PbSr2TeO6 [C2/m, No. 12]
functional: r²SCAN
high-frequency dielectric constant ε∞ (r2SCAN): 4.38

Be(BF4)F [P212121]
functional: r²SCAN
high-frequency dielectric constant ε∞ (r2SCAN): 1.64

vacancy-ordered double perovskite rubidium hexachlorostannate [Fm-3m, No. 225]
functional: r²SCAN
high-frequency dielectric constant ε∞ (r2SCAN): 2.74

dibasic strontium phosphate [P1, No. 1]
functional: r²SCAN
high-frequency dielectric constant ε∞ (r2SCAN): 2.63

rhodium vanadate [I4_1md, No. 109]
functional: r²SCAN
high-frequency dielectric constant ε∞ (r2SCAN): 15.60

NaCuO2 [C2/m]
functional: r²SCAN
high-frequency dielectric constant ε∞ (r2SCAN): 5.02

CsLiHg2Br6 [P1]
functional: r²SCAN
high-frequency dielectric constant ε∞ (r2SCAN): 3.63

bismuthinite (bismuth trisulfide)
functional: r²SCAN
high-frequency dielectric constant ε∞ (r2SCAN): 11.89
experiment: electronic permittivity = 10.9 (orthorhombic)

CuLaS2 [P2_1/c, No. 14]
functional: r²SCAN
high-frequency dielectric constant ε∞ (r2SCAN): 8.21

IrTeBr [P3m1]
functional: r²SCAN
high-frequency dielectric constant ε∞ (r2SCAN): 9.34

sodium fluoborate [P2_12_12_1, No. 19]
functional: r²SCAN
high-frequency dielectric constant ε∞ (r2SCAN): 1.76

strontium pyroborate [P-1, No. 2]
functional: r²SCAN
high-frequency dielectric constant ε∞ (r2SCAN): 2.69

Cs2H17 [P3]
functional: r²SCAN
high-frequency dielectric constant ε∞ (r2SCAN): 2.18

KAgNiF6 [F-43m]
functional: r²SCAN
high-frequency dielectric constant ε∞ (r2SCAN): 2.86

Li2CdSiS4 [Pmn21]
functional: r²SCAN
high-frequency dielectric constant ε∞ (r2SCAN): 4.34

Cs2HfI6 [Fm-3m]
functional: r²SCAN
high-frequency dielectric constant ε∞ (r2SCAN): 4.04

AlCaBO4 [Pnma, No. 62]
functional: r²SCAN
high-frequency dielectric constant ε∞ (r2SCAN): 2.94

Cs4ICl3 [P4/mmm]
functional: r²SCAN
high-frequency dielectric constant ε∞ (r2SCAN): 2.91

WSrBa2O6 [C2/m, No. 12]
functional: r²SCAN
high-frequency dielectric constant ε∞ (r2SCAN): 4.10

orthorhombic indium monosulfide
functional: r²SCAN
high-frequency dielectric constant ε∞ (r2SCAN): 8.50

LaCN2Cl [Pnma, No. 62]
functional: r²SCAN
high-frequency dielectric constant ε∞ (r2SCAN): 4.41

thallium lead iodide [Cmcm, No. 63]
functional: r²SCAN
high-frequency dielectric constant ε∞ (r2SCAN): 6.15

TlB2F7 [R-3m, No. 166]
functional: r²SCAN
high-frequency dielectric constant ε∞ (r2SCAN): 1.99

LaKSe2 [R-3m, No. 166]
functional: r²SCAN
high-frequency dielectric constant ε∞ (r2SCAN): 4.84

rutile germanium oxide
functional: r²SCAN
high-frequency dielectric constant ε∞ (r2SCAN): 3.99
experiment: electronic permittivity = 4.1 (in the basal plane)

InTlI2 [Amm2, No. 38]
functional: r²SCAN
high-frequency dielectric constant ε∞ (r2SCAN): 7.52

β-C2S [P2_1/c, No. 14]
functional: r²SCAN
high-frequency dielectric constant ε∞ (r2SCAN): 3.09

CuBa2O2Cl [R-3m, No. 166]
functional: r²SCAN
high-frequency dielectric constant ε∞ (r2SCAN): 3.53

sulvanite-type copper tantalum sulfide [P-43m, No. 215]
functional: r²SCAN
high-frequency dielectric constant ε∞ (r2SCAN): 5.82

KRbO [R-3m, No. 166]
functional: r²SCAN
high-frequency dielectric constant ε∞ (r2SCAN): 3.09

CdGeN2 [I-42d]
functional: r²SCAN
high-frequency dielectric constant ε∞ (r2SCAN): 6.11

Rb2LiIrF6 [Fm-3m]
functional: r²SCAN
high-frequency dielectric constant ε∞ (r2SCAN): 2.44